| compound | space group | case | lab value | functional | remark | result |
|---|---|---|---|---|---|---|
| titanium molybdenum nitride TiMoN₂ | #164 | P3̄m1 site ordering, fraction of unlike pairs = 62% | - | MACE-MPA-0 (machine-learned potential) | - | ΔHf -0.96 eV/atom |
| Li-Al compound Li₃Al₂ | #166 | +3.6% equibiaxial strain in (112̄0) | - | r2SCAN+D3(BJ) | - | mean density of states in a window of roughly ±0.2 eV centred on EF 0.188 states/eV per atom |
| Hg₂Cd₃S₃Se₂ | #160 | -1.5% equibiaxial strain in (0001) | - | PET-MAD-S 1.6+D3(BJ) (machine-learned potential) | - | energy difference ΔE with respect to the unstrained lattice 3.050 meV per atom; avg. in-plane stress (+ = tension) -1.244 GPa |
| BaLaLi10 | Pmmm | - | - | DFT-PBE | - | theoretical band gap Eg 0.00 eV |
| nickel oxide NiO₂ | #227 | - | - | LDA+U | - | theoretical smallest valence-to-conduction band gap at the same k-point 1.623 eV |
| cubic perovskite BaRuO3 | Pm-3m | -1% uniaxial strain along [111] | - | revPBE | - | DOS spin polarization near EF 0.09 % |
| TaAs | I41md | - | - | DFT-r2SCAN | - | ΔHf -0.63 eV/atom |
| Pt-Zn-Sn compound Pt₂ZnSn | #216 | P = 4 GPa | - | rev-vdW-DF2 | without LO-TO splitting | highest phonon wavenumber at q = 0 (without LO–TO splitting) 158 1/cm |
| orthorhombic ZnSiN₂ | #33 | +2.4% equibiaxial strain in (010), other strain components zero | - | HSE06@PBE | - | theoretical smallest valence-to-conduction band gap at the same k-point 4.730 eV |
| Sr2ScTaO6 | P4/mmm | - | - | MACE-MPA-0 (machine-learned potential) | - | G_Hill 88.26 GPa; Hill Young's modulus EH 222.0 GPa; elastic stiffness constant C11 318.4 GPa; elastic stiffness constant C12 80.98 GPa; elastic stiffness constant C13 75.31 GPa; elastic stiffness constant C33 278.4 GPa |
| indium gallium phosphide In₄GaP₅ | #44 | -1.2% uniaxial deformation along [001] | - | DFT (LDA) | - | harmonic mean of the directional hole effective masses 0.132 m_0 |
| Ni6AuCu2Sn3 | P-3m1 | - | - | PW91 | - | mean density of states in a window of roughly ±0.4 eV centred on EF 0.542 states/eV per atom |
| HfZrGe₂Si₂ | #5 | - | - | DFT-PBEsol | - | average distance from the Hf site to its 14 nearest neighbors 2.995 angstrom |
| Zn-Ti compound ZnTi | #221 | cell parameters taken from ZnLi | - | WC+SOC | - | theoretical band gap Eg 0.00 eV |
| cadmium zinc oxide CdZn₃O₄ | #6 | -3% equibiaxial strain in (001) | CdZn3O4 (alloy, P63mc): band gap = 2.46 eV (film, near-band-edge luminescence) | DFT-HSE06 | - | theoretical band gap Eg 1.86 eV |
| YScSi2O7 | C2 | -0.5% biaxial strain in the (001) plane | - | DFT-PBE | - | energy difference ΔE with respect to the unstrained lattice 0.507 meV per atom; avg. in-plane stress (+ = tension) -1.094 GPa |
| V₂SeS | #187 | - | - | AM05 | - | mean density of states in a window of roughly ±0.2 eV centred on EF 0.850 states/eV per atom; average Fermi velocity 3.104 10⁵ m/s |
| cadmium lead oxide CdPbO₂ | #99 | - | - | rev-vdW-DF2 | doubtful | electron effective mass 0.70 m_0 |
| LaN₃O₉ | #20 | - | - | PBE0@PBE | - | theoretical band gap Eg 3.18 eV |
| tantalum tungsten molybdenum selenide TaW₂MoSe₈ | #156 | -3.6% equibiaxial strain in (0001) | - | PBE+D3(BJ) | - | theoretical band gap Eg 0.00 eV |
| InScSi₂O₇ | #15 | - | - | r2SCANh | - | theoretical band gap Eg 5.22 eV |
| hexagonal Gd₂O₃ | - | - | Gd2O3 (Ia-3): highest zone-centre phonon = 569 cm⁻¹ (powder, Raman) | DFT-PBEsol | without LO-TO splitting | highest phonon wavenumber at q = 0 (without LO–TO splitting) 470 1/cm |
| GeSiO4 | Cmmm | - | - | RPBE+U | - | harmonic mean of the directional hole effective masses 1.367 m_0 |
| h-BN | - | -1.5% uniaxial deformation along [11̄00] | unstrained BN (P63/mmc): volume = 9.04 Å³/atom (diffraction) | GFN1-xTB (tight binding) | - | average volume per atom 9.1 Å^3/atom |
| hafnium tungsten titanium nitride Hf₃WTi₂N₆ | #12 | - | - | DFT-r2SCAN | - | average distance from the W site to its 6 nearest neighbors 2.244 angstrom |
| Ga₃As₂Sb | #119 | - | - | PBEsol0 | - | theoretical smallest valence-to-conduction band gap at the same k-point 1.397 eV |
| indium scandium zinc oxide InScZnO₄ | #160 | +2% uniaxial deformation along [112̄0] | - | DFT-PBEsol | - | harmonic mean of the directional hole effective masses 1.889 m_0 |
| rhenium boride Re₃B | #63 | -0.5% equibiaxial strain in (001) | - | DFT-r2SCAN | - | distance from boron to the furthest atom in its first coordination sphere 2.237 angstrom; relative change in the (001) interplanar spacing 0.542 % |
| Cd₄SeS₃ | #215 | - | - | DFT-r2SCAN | - | static dielectric constant κ 9.4 |
| Zn₂SiO₄-II | - | +3.6% [001] uniaxial strain, lateral dimensions fixed | - | DFT-PBEsol | - | harmonic mean of the directional hole effective masses 3.464 m_0; energy difference ΔE with respect to the unstrained lattice 7.626 meV per atom; uniaxial stress (tension positive) 6.318 GPa |
| hafnium scandium titanium silicide Hf₃ScTi₄Si₈ | #6 | - | - | PET-OMat-S (machine-learned potential) | - | average volume per atom 16.2 Å^3/atom |
| manganese telluride MnTe₂ | #205 | - | formation enthalpy = -30 kcal/mol, or -0.434 eV/atom (298 K) | rev-vdW-DF2 | - | ΔHf -0.10 eV/atom |